First-principles data

(100) tetragonal BaCdAsF surface in P4/nmm, 10.9 Å thick film / DFT (LDA) / electron affinity (EA): 3.0 eV
monoclinic Hf₇TiZn₂Ge₂C₄ in Cm, two solute atoms near each other / DFT-r2SCAN / N(E) within ~0.4 eV of EF: 0.397 states/eV per atom / pair association energy (negative favors association): 0.011 eV
hexagonal Hf₅GaSb₃ in P6₃/mcm, Pb_Sb center, 1-in-12 replacement / MS0 / N(E) within ~0.4 eV of EF: 0.404 states/eV per atom
orthorhombic GaAl₃PAs₃ in Pmm2, In_Ga center, 1-in-4 replacement / SCAN+rVV10 (remark: doubtful: it includes the strain energy of another functional's geometry) / substitution energy E_sub: 0.2 eV
Mg5Hf3 in P4/mmm, (110) surface, 4.4 Å film / PET-OMat-S (machine-learned potential) / specific surface energy: 1.0 J m⁻²
rhombohedral Sc₃Al₃WO₁₂ in R3 / DFT-r2SCAN / lattice parameter along the a axis: 9.094 Å / c lattice constant: 8.333 Å
orthorhombic Cu₂HgSiS₄ in Pmn2₁, Sn_Si center, 1-in-4 replacement / r²SCAN+D3(BJ) (remark: doubtful: it includes the strain energy of another functional's geometry) / substitution energy E_sub: 1.1 eV
(100) tetragonal Nb₅SiAs₂ surface in I4/mcm, 10.0 Å thick film / DFT-r2SCAN / average nearest-neighbour interatomic distance: 2.598 Å / film thickness (nucleus to nucleus): 9.081 Å / shortest interatomic distance: 2.545 Å
WRuGe2 in Fm-3m, neutral W-on-Ru antisite, 32-atom cell, from the pure elements / DFT-r2SCAN / formation enthalpy: 0.3 eV
tetragonal Rb₂PdH₄ in I4/mmm / DFT-HSE06 / volume per atom: 22 Å³/atom [expt.: Rb2PdH4 (P42/mnm): volume = 20.60 Å³/atom (diffraction)]
triclinic Bi₃Sb₉Se₁₀Cl₂Te₆ in P1, two solute atoms far from each other / r²SCAN+D3(BJ) (remark: doubtful: the cells may differ in a second way, such as a distortion that only some of them made, so their differences needn't come from the stated change) / pair association energy (negative favors association): -0.326 eV
trigonal Al₂TeSe in P3m1, Ge_Al center (site 2 of 4), 1-in-16 replacement / PBEsol+D3(BJ) (remark: doubtful: the moment doesn't fit the electron count, so bands are partly filled on this k-mesh) / total spin magnetic moment of the cell: 0.556 μB / maximum local spin moment: 0.073 μB
rhombohedral Te₄O₉ in R3̄, Mn_Te center (4-fold site), 1-in-8 replacement / DSH / calculated maximum bandgap in the neighbourhood of the Fermi energy: 3.345 eV / calculated gap between the highest occupied and lowest unoccupied levels: 3.345 eV / total spin magnetic moment of the cell: 3 μB / maximum local spin moment: 3.437 μB
monoclinic CaMn₂Bi₂ in P2₁/m / DFT-PBEsol (remark: not the ground state) / net magnetization: 1.3 μ_B/atom
tetragonal Pt₂Co₂SiGe in P4mm, Ni_Co center, doped with 25% nickel / DFT (LDA) (remark: doubtful) / total spin magnetic moment of the cell: 0.000 μB / maximum local spin moment: 0.000 μB
hexagonal ZrTaW₄ in P6₃mc / DFT-PBEsol / polycrystalline longitudinal elastic wave velocity vl: 4.784 km s⁻¹ / polycrystalline shear wave velocity: 2.336 km s⁻¹ / θD from elastic constants: 300.2 K
Ag2CdSnS4 in Pmn21, Nb substituting for Sn, 1 in 4 / DFT-r2SCAN / lattice parameter along the a axis: 8.067 Å / lattice parameter b: 7.165 Å / c lattice constant: 6.765 Å / average distance from the impurity site to the 4 nearest atoms: 2.346 Å / volumetric strain based on volume per atom: -0.627 %
trigonal Cu₂GaAlO₄ in P3̄m1, Mg_Cu center, doped with 25% magnesium / PBEsol+SOC / calculated gap between the highest occupied and lowest unoccupied levels: 0.000 eV
orthorhombic IrB (iridium monoboride) in Cmcm / DFT-r2SCAN / formation enthalpy: -0.3 eV atom⁻¹
(100) orthorhombic CaPtH₄ surface in Immm, 11.6 Å thick film / DFT-PBEsol / specific surface energy: 0.6 J m⁻²
(100) orthorhombic SrIn₂Bi surface in Pmmn, 9.7 Å thick film / vdW-DF2 (remark: doubtful: it includes the strain energy of another functional's geometry) / specific surface energy: 0.3 J m⁻²
rhombohedral Lu₂Te₃ (lutetium sesquitelluride) in R3̄, (112̄0) surface, 3.7 Å thick film / DFT-r2SCAN / electron affinity (EA): 3.8 eV
(110) monoclinic Pt₂ZnSi₂ surface in C2/m, 16.5 Å thick film / DFT-r2SCAN (remark: doubtful: it includes the strain energy of another functional's geometry) / specific surface energy: 1.3 J m⁻²
(001) tetragonal CaRu₄Ge₆ surface in I4̄2m, 9.1 Å thick film / DFT-r2SCAN / E_vac − EF: 4.8 eV
(110) tetragonal MoMn₂Al surface in P4/mmm, 4.2 Å thick film / DFT-PBEsol (remark: doubtful) / N(E) within ~0.2 eV of EF: 0.652 states/eV per atom / spin polarisation near the Fermi level: -18.25 % / maximum local spin moment: 1.874 μB
(100) tetragonal AuAsO₄ surface in I4̄, 6.0 Å thick film / HSEsol+SOC (remark: doubtful: it includes the strain energy of another functional's geometry) / specific surface energy: 0.5 J m⁻²
(001) orthorhombic Au₃Cu₂ surface in Immm, 15.0 Å thick film / DFT-HSE06 / N(E) within ~0.2 eV of EF: 0.244 states/eV per atom
CoCu3 in C2/m, (010) surface, 4.9 Å film / DFT-HSE06 / net magnetization: 0.5 μ_B/atom
tetragonal Mg₂Pt₉Sb in P4/mmm, Cd_Mg center, 1-in-8 replacement / DFT-r2SCAN / N(E) within ~0.4 eV of EF: 0.595 states/eV per atom
tetragonal La₂Pt₄SnSi₃ in P4̄m2, La_Pt (q = 0) center (site 1 of 3), pure-element reservoirs, 30-atom supercell / DFT-PBEsol / formation enthalpy: 2.4 eV
orthorhombic Pb₂Ge₅Se₅Te₂ in Imm2 / DFT-r2SCAN / crystallographic density Dx: 6.295 g/cm^3 / average nearest-neighbour interatomic distance: 2.734 Å / lattice parameter along the a axis: 4.056 Å / lattice parameter b: 5.930 Å / c lattice constant: 31.32 Å / mean bond length at the Pb site for 4-fold coordination: 2.947 Å
Zr2CoGe2 in C2/m, (010) surface, 7.9 Å film / r²SCAN+rVV10 / N(E) within ~0.2 eV of EF: 0.809 states/eV per atom